Calculations on monoclinic Ge2Sb3ScSe4Te4 (Cm) with DFT-PBE yield a calculated lowest direct bandgap of 0.177 eV. Calculations on orthorhombic GeSiTi (Fdd2) (under 3 GPa pressure) with DFT-PBE yield a volume of 14.8 Å3/atom. When unstrained ZnGeN2 (Pna21) is measured, the band gap is 3.2 eV (powder, diffuse reflectance at room temperature). Calculations on monoclinic zinc germanium nitride (P21/c) (+0.75% isotropic strain within the (001) plane) with DFT-PBEsol yield a calculated lowest direct bandgap of 1.536 eV. Calculations on tetragonal BrCsI2Sn (P4/mmm) (+0.8% isotropic strain within the (001) plane) with DFT (LDA) yield an average in-plane stress (tensile positive) of 0.444 GPa. Calculations on orthorhombic GeO7Sc2Zr (Cmc21) with SevenNet-0+D3(BJ) (machine-learned potential) yield a ΔEf of -2.88 eV/atom. When CdS (P63mc) is measured, the shear modulus is 15 GPa and the Young's modulus is 42 GPa. When CdS (hexagonal, class 6mm, P63mc) is measured, the transverse speed of sound is 1800 m/s (piezoelectrically stiffened shear mode v4D). When CdS (wurtzite, P63mc) is measured, the Debye temperature is 215 K (calorimetric, low-temperature limit). With DFT-PBE, we obtain for zincblende cadmium sulphide a Voigt–Reuss–Hill shear modulus of 16.38 GPa, a polycrystalline Young's modulus (Hill) of 44.63 GPa, a C44 of 23.58 GPa, a transverse sound velocity vt of the polycrystalline aggregate of 1.892 km/s and a Debye temperature ΘD from the average sound velocity of 213.6 K. With DFT-PBEsol, we obtain for sarcopside-type Ni3P2O8 (P21/c) (+3% uniaxial strain along [010], other dimensions held) a largest local spin magnetic moment μ_spin of 1.619 μ_B, an elastic strain energy of 5.874 meV atom⁻¹ and a uniaxial stress (+ tensile, − compressive) of 6.488 GPa. Calculations on tetragonal CsGaO6Re2 (P4/mmm) with DFT-PBE (remark: doubtful: it includes the strain energy of another functional's geometry) yield a ΔEf of -1.24 eV/atom. With DFT-PBE, we obtain for tetragonal MnNi5Pt6 (P4/mmm) (+2% isotropic strain within the (001) plane) an ε⊥ (normal to the (001) plane) of -2.690 %. Calculations on rhombohedral BiInSb2Te6 (R3m) (under 2 GPa pressure) with PBE+D3(BJ) yield a lattice constant a of 4.249 angstrom, a cell length c of 58.12 angstrom, a D_calc of 7.305 g/cc and an average distance from each atom to its closest neighbor of 2.998 angstrom. With EAM (force field), we obtain for Fe4Ni (Fmmm) (-0.5% biaxial strain in the (001) plane) an elastic strain energy of 0.666 meV atom⁻¹ and an average in-plane stress (tensile positive) of -1.870 GPa. Calculations on rhombohedral GeMgO6SiZn (R3) (uniaxial strain ∥ [0001]: +0.5%) with rigid-ion Morse (force field) yield an elastic strain energy of 0.226 meV atom⁻¹ and a uniaxial stress (+ tensile, − compressive) of 1.539 GPa.